At the GGA-PBEsol level, HfZrTi2O8 (space group C222) shows a volume of 12.6 Å³/atom.
According to r²SCAN, ZnAl₂Se₄ (space group Ama2) (remark: doubtful: it includes the strain energy of another functional's geometry) has an energy relative to the I-4 order of 20.84 meV/atom.
At the rigid-ion Morse (force field) level, Li₄TiO₄ (space group Cmcm) shows a volume of 10.1 Å³/atom.
At the GGA-PBEsol level, NaLi2Bi3S6 (space group C2/m) (+3% biaxial strain in the (010) plane) shows an energy relative to the unstrained cell of 9.852 meV/atom and a mean in-plane stress, positive in tension of 2.356 GPa.
As measured, unstrained BaGa2H2 (P-3m1) has a = 4.529, c = 4.899 Å (diffraction). According to r²SCAN, BaGa₂H₂ (space group P3̄m1) (under uniaxial strain of +1.5% in the [0001] direction) has a lattice constant a of 4.504 Å, a lattice constant c of 5.031 Å, a density of 5.237 g/cm³, a mean distance to the nearest neighbour of 1.879 Å, a shortest distance from Ba to its first shell of neighbours of 2.688 Å and a longest distance from Ba to its first shell of neighbours of 2.688 Å.
At the GGA-PBE level, Au3CuSn4 (space group C2/m) (-3% biaxial strain in the (001) plane) shows a density of states within about 0.2 eV of the Fermi level of 0.348 states/eV per atom, an energy relative to the unstrained cell of 12.73 meV/atom and a mean in-plane stress, positive in tension of -3.022 GPa.
In experiments on Fe (Im-3m), the saturation moment per atom is 2.22 μB (ground state). According to GGA-PBEsol, bcc Fe (space group Im3̄m) has a net moment of 2.20 μB/atom.
According to SevenNet-l3i5 (machine-learned potential), CdGeTi₂O₆ (space group R3) has a lowest optical phonon at the zone centre (negative if imaginary) of 92.86 cm⁻¹.
In experiments on MnSb (P63/mmc), the ordered moment is 3.3 μB (NiAs type, powder, for Mn, 293 K, magnetic form factor extrapolated to zero scattering vector, neutron diffraction). According to GGA-PBE, MnSb (space group P6₃/mmc) has a density of states within about 0.2 eV of the Fermi level of 0.601 states/eV per atom, a spin polarisation near the Fermi level of -5.81 % and a largest spin moment on one atom of 3.241 μB.
According to r²SCAN, calcite-type InBO₃ (space group R3̄c) (-4.5% equibiaxial strain in (101̄0), other strain components zero) has a mean electron mass of 0.48 m_e.
According to revPBE, Pb₂ZrFeO₆ (space group Fm3̄m) (remark: doubtful: it includes the strain energy of another functional's geometry) has an energy of formation of -1.59 eV/atom.
According to GGA-PBE, a two-dimensional crystal of W₂MoS₆ has an ionization energy of 5.74 eV.
At the GGA-PBE level, YLuO₃ (space group P3̄m1) shows a volume of 13.2 Å³/atom.
At the GGA-PBE level, In₄AlP₂As₃ (space group C2) (remark: doubtful: it includes the strain energy of another functional's geometry) shows an energy of formation of -0.30 eV/atom.
At the HSE06@PBE level, Cs₂PbSnCl₆ (space group P4/m) (under uniaxial strain of -1% in the [110] direction) shows a computed band gap of 1.92 eV.
According to PET-OMat-S (machine-learned potential), Li₄NbO₄ (space group I4/m) has a volume of 11.0 Å³/atom.
At the PET-OMat-S (machine-learned potential) level, PdIn2Cu3Sn2 (space group Pm) shows a lowest optical phonon at the zone centre (negative if imaginary) of 10.71 cm⁻¹.
At the r2SCAN+rVV10 level, In₈SeSTe₆ (space group Cmm2) (at a pressure of 3 GPa) shows a volume of 27.9 Å³/atom.
At the GGA-PBEsol level, In₂GaAl₃N₆ (space group Cm) shows a mean electron mass of 0.19 m_e.
At the LDA level, ScGeBi₃Te₇ (space group P3m1) (remark: doubtful: it includes the strain energy of another functional's geometry) shows an energy of formation of -0.37 eV/atom.
At the SevenNet-0 (machine-learned potential) level, In₂GeSiO₇ (space group Cm) (+3.6% isotropic strain within the (001) plane) shows a volume of 13.3 Å³/atom.
According to GGA-PBEsol, Fe₃Sn (space group P6₃/mmc) (NSP calculation) has a density of states within about 0.2 eV of the Fermi level of 2.958 states/eV per atom and an energy relative to the ferromagnetic start of 371.2 meV per Fe atom.
According to GGA-PBE, ReMoS₄ (space group P3̄m1) (lattice parameters set to TaMoS₄ values) has a density of states within about 0.4 eV of the Fermi level of 0.496 states/eV per atom.
In the lab, unstrained SnS2 (CdI2 type (C6), P-3m1) shows a = 3.645 Å. In the lab, unstrained SnS2 (P-3m1) shows a density of 4.5 g/cm³ (288 to 298 K). At the PBE+D3(BJ) level, 2H-SnS2 (space group P-3m1) (+0.8% biaxial strain in the (0001) plane) shows a lattice constant a of 3.699 Å, a lattice constant c of 5.762 Å, a density of 4.447 g/cm³, a mean distance to the nearest neighbour of 2.591 Å, a shortest distance from Sn to its first shell of neighbours of 2.591 Å and a longest distance from Sn to its first shell of neighbours of 2.591 Å.
At the RPBE level, Sc₃GaC (space group Pm3̄m) (lattice parameters set to Sc₃SnC values) (remark: doubtful) shows a density of states within about 0.2 eV of the Fermi level of 0.166 states/eV per atom.
According to GGA-PBE, AuCu5Cl6 (space group R3) (remark: doubtful: the gap is so narrow that the bands may be inverted) has a mean electron mass of 0.18 m_e.
According to rev-vdW-DF2, WNbSe₃Te (space group P3m1) has a volume of 22.3 Å³/atom.
According to rev-vdW-DF2, W₂Hf₂SeSTe₆ (space group Pm) has a density of states within about 0.4 eV of the Fermi level of 0.390 states/eV per atom.
At the GGA-PBEsol level, BaSrTi₂O₆ (space group Fm3̄m) shows a density of 5.666 g/cm³, a mean distance to the nearest neighbour of 2.132 Å, a lattice constant a of 7.876 Å and a mean distance from the Ti site to its 6 nearest neighbours of 1.969 Å.
According to GGA-PBEsol, Cd₃SeTe₂ (space group P6₃mc) has a density of 5.832 g/cm³, a mean distance to the nearest neighbour of 2.715 Å, a lattice constant a of 4.480 Å and a lattice constant c of 22.00 Å.
According to GGA-PBE, Ge3Si13 (space group Cm) (+2% uniaxial strain along [100], other dimensions held) (remark: doubtful) has a mean electron mass of 0.31 m_e.
At the LDA level, GeSb₂Se₄ (space group I4̄m2) shows an energy of formation of -0.11 eV/atom.